* gaseous Ga(allyl)Me2, name: (allyl)dimethylgallium: binary-encounter-Bethe (BEB) theory on Hartree-Fock orbitals with an ωB97M-V threshold (remark: not checked against measurements) electron-impact ionisation rate coefficient for Maxwellian electrons at kT = 2 eV 5.3e-16 m³/s, electron-impact ionisation rate coefficient for Maxwellian electrons at kT = 3 eV 3.7e-15 m³/s, electron-impact ionisation rate coefficient for Maxwellian electrons at kT = 5 eV 2.3e-14 m³/s, electron-impact ionisation rate coefficient for Maxwellian electrons at kT = 10 eV 1.1e-13 m³/s
* low-density non-crystalline InGaZnO4 (mass density 5.24 g/cm³), Zn atom (bonded to 4 O at 1.96 to 2.01 Å), quenched structure 8, no defects: r²SCAN (remark: such values missed their lab check; a learned potential made the glass) electric quadrupole interaction constant C_Q(⁶⁷Zn) 22.8 MHz, asymmetry parameter η of the electric field gradient tensor 0.21
* VO2⁺ formation from gas-phase VO2Cl (e⁻ + VO2Cl → VO2⁺ + Cl + 2e⁻): ωB97M-V//ωB97X-D3(BJ) (remark: not checked against measurements) thermochemical reaction threshold ΔE(0 K) 12.88 eV
* 2-atom Cu nanocluster on a single-layer 1T-HfS2 nanosheet, minimum-energy configuration found, non-reacted with the surface: r²SCAN+rVV10 (remark: this method missed its lab check) average adatom–adatom binding energy per atom of the cluster, isolated-adatom reference (positive = attractive) -0.33 eV, reaction energy for cluster(N) → cluster(N−1) + isolated adatom, all adsorbed -0.67 eV, formation energy per atom relative to the bulk metal 1.55 eV, mean adsorption energy per atom relative to free atoms (positive = exothermic) 2.59 eV
* dissociation of adsorbed SiN into adsorbed N and Si on Ru(10-15): r²SCAN+rVV10//rev-vdW-DF2 (remark: the same calculation in rev-vdW-DF2 missed its lab check) Ea from the adsorbed reactant 0.88 eV
* zinc-blende SiGe (F-43m), interstitial B, an ordered alloy, charge +1, C3v symmetry, local vibrational mode: the highest of 3 found about its light atoms: RPBE at r²SCAN's lattice (remark: the structure may be metastable in r2SCAN; further local modes may be missing) harmonic frequency calculated in the 64-atom host supercell with one k-point 662 1/cm
* amorphous indium-zinc oxide (2:1 In:Zn), O atom (neighbours In at 2.13 Å (which has 6 O), In at 2.17 Å (5 O), In at 2.18 Å (5 O), In at 2.24 Å (5 O)), quenched structure 2, no defects: r²SCAN (remark: not checked against measurements; a learned potential made the glass) initial-state oxygen 1s core-electron binding energy minus its mean value in the film without defects -0.10 eV
* amorphous sp²-bonded BN, reaction B-N + H2 → B-H + H-N of one molecule with one B-N bond, at one 1.44 Å bond picked as typical, with the attacked B bonded to 3 N, and the leaving N to 3 B at angles of 110° and 119° to the bond: r²SCAN+rVV10 (remark: not checked against measurements; the glass is a bond-switching model) reactant complex energy with respect to the isolated molecule and the empty glass -0.07 eV
* SiCl3 on Mo(321): optB88-vdW//rev-vdW-DF2 (remark: the same calculation in rev-vdW-DF2 missed its lab check; some starts fell apart, so it may be short-lived) formation energy relative to HCl(g), SiH4(g) and H2(g) -3.92 eV
* amorphous In-Ga-Zn oxide (In:Ga:Zn = 10:1:1), In atom (bonded to 5 O; 3.88 Å from the defect) at interstitial H (charge -1; as H on metal; nearest metals In at 1.7 Å, In at 2.2 Å, Zn at 2.3 Å, Zn at 3.4 Å and In at 3.5 Å): r²SCAN (remark: not checked against measurements; a learned potential made the glass; usually not the lowest form at this charge; includes a lasting rearrangement of the glass; without the cell's charged background, about 0.2 eV higher per unit of positive charge; with the core hole its sign may differ) initial-state indium 1s core-electron binding energy minus its mean value in the film without defects -0.05 eV, In 1s BE shift (initial state only, same atom, defective minus pristine) 0.22 eV
* SiO adsorbed on Co/Si-terminated CoSi(100): detailed balance with unit sticking on r²SCAN+rVV10//rev-vdW-DF2 (remark: the same calculation in rev-vdW-DF2 missed its lab check on binding energies; the slab's lower magnetic state isn't used) lg(k_des/s⁻¹) at T = 200 °C -15.1, lg(k_des/s⁻¹) at T = 300 °C -9.6, lg(k_des/s⁻¹) at T = 400 °C -5.8
* cubic Au-Al compound AuAl2 (Fm-3m, No. 225), fluorite structure: r²SCAN lattice parameter along the a axis 6.006 Å; vs measured: a = 5.997 Å (293 K, specimen composition Al1.95Au, X-ray diffraction)
* MgNiGe (Pnma): r²SCAN lattice parameter along the a axis 6.4509 Å, b-axis length 4.0431 Å, unit-cell edge length c 6.8792 Å; vs measured: a = 6.474, b = 4.072, c = 6.943 Å (293 K, diffraction, on the paper's own axes)
* isolated neutral P–Sr atom pair, zero of energy at infinitely separated atoms, lowest electronic state obtained: scalar-relativistic LDA (remark: not checked against measurements) interatomic potential at 1.1 Å 77.09 eV, interatomic potential at 1.2 Å 50.17 eV, interatomic potential at 1.3 Å 32.59 eV, interatomic potential at 1.4 Å 21.20 eV, interatomic potential at 1.5 Å 13.82 eV, interatomic potential at 1.6 Å 8.990 eV
* Ag-substituted Ir(100) (one host atom replaced in the top layer): BEEF-vdW on rescaled rev-vdW-DF2 geometries (remark: the same calculation in rev-vdW-DF2 missed its lab check on pure metals; the real surface reconstructs, unlike this one) substitution energy E_sub (Ag on the Ir site, elemental solid reference states) -0.15 eV, ΔE_seg (this site minus the equivalent site at 3.8 Å depth) -1.63 eV
* methylated amorphous SiO2 (a model of SiOCH), with 2.8 Si-CH3 and 1.4 OH per nm², full inhibitor layer of aniline (bound by aniline → C6H6N* + H*, opening a bond of the surface), 1.45 nm² cell, 4.1 molecules per nm²: optB88-vdW//r²SCAN+rVV10 (remark: r2SCAN+rVV10 missed its lab check on layers' densities and losses; one patch of a glass that a learned potential made; sensitive to the site; the slab may have a lower form; this layer may not form) mean ΔE_rxn per molecule -0.61 eV
* AlH3I(ads) → AlH2I(ads) + H(ads) on Al3Sc(111) with mixed Al/Sc termination: harmonic transition-state theory on optB88-vdW//rev-vdW-DF2 (remark: the same calculation in rev-vdW-DF2 missed its lab check on barriers; the saddle has no imaginary mode on a rigid slab) log10(k_rev/s⁻¹) at 300 °C, per site at unit coverages 5.9
* amorphous indium gallium zinc oxide with an atomic ratio of In:Ga:Zn = 5:1:6, O atom (bonded to 1 In and 3 Zn at 1.93 to 2.08 Å), quenched structure 2, no defects: HSE06 on r²SCAN geometries (remark: such values missed their lab check; a learned potential made the glass) ¹⁷O quadrupole coupling C_Q (eQV_zz/h) 2.71 MHz
* V_O–H complex near the a-SiO2/a-InGaZnO4 interface, model 2, in the amorphous InGaZnO4, 6.6 Å away from interface 1: r²SCAN (remark: one site in one model; the passivant doesn't stay bonded at the defect; includes a wider rearrangement of the stack; its depth differs with its charge; not checked against measurements) energy gain on capture of a free H atom (positive if bound), Fermi level at the a-InGaZnO4 conduction band minimum 4.36 eV
* loss of one H atom from adsorbed CH2CH to the Ni(111) surface, leaving CH2C* and H*: rev-vdW-DF2 transition-state C–H bond length for the bond being broken 1.67 Å, modulus of the imaginary harmonic frequency of the transition structure on a rigid slab 731 1/cm, net Bader charge of the adsorbate at the transition state -0.41 e, zero-point vibrational energy correction to the forward reaction barrier -0.10 eV
* gas-phase formation of AlH(SiH3)(CH3) and SiH3CH3 from AlH(CH3)2 and Si2H6 by silylation: CCSD(T)//ωB97X-D3(BJ) (remark: not checked against measurements) enthalpy of the singlet transition state relative to the separated reactants at 298 K 135.8 kJ mol⁻¹
* a-HfO2 (6.7 OH/nm²), C atom (bonded to 2 H and 2 C; one of 2 alike) of intact adsorbed BuNH2, surface concentration Γ = 0.84 nm⁻²: PBEsol ΔSCF on r²SCAN+rVV10 geometries (remark: not checked against measurements; one small patch, and a learned potential made the glass) core-level C 1s binding-energy shift (relative to C bonded to 2 H and 2 C in gaseous BuNH2, 1.52 and 1.53 Å from its heavy neighbours) -0.83 eV
* amorphous indium gallium zinc oxide with an atomic ratio of In:Ga:Zn = 1:1:2, O atom (bonded to 1 Ga and 2 Zn; 3.88 Å from the defect) at an O vacancy holding one H (charge +1; as H on metal; the missing O was bonded to 2 In and 2 Zn; nearest metals Zn at 1.9 Å, In at 2.1 Å, In at 2.5 Å, Zn at 3.0 Å and Ga at 3.4 Å): LAK on r²SCAN geometries (remark: such values missed their lab check; a learned potential made the glass) ¹⁷O quadrupole coupling C_Q (eQV_zz/h) 4.36 MHz
* β-Si3N4(0001) (6.0 NH2/nm², 6.0 NH/nm²), B atom (bonded to 3 Cl, and to N of the surface) of intact adsorbed BCl3, surface concentration Γ = 0.67 nm⁻²: PBEsol ΔSCF on r²SCAN+rVV10 geometries (remark: not checked against measurements) B 1s BE shift from B with 3 bonded Cl neighbors in BCl3 vapor -3.38 eV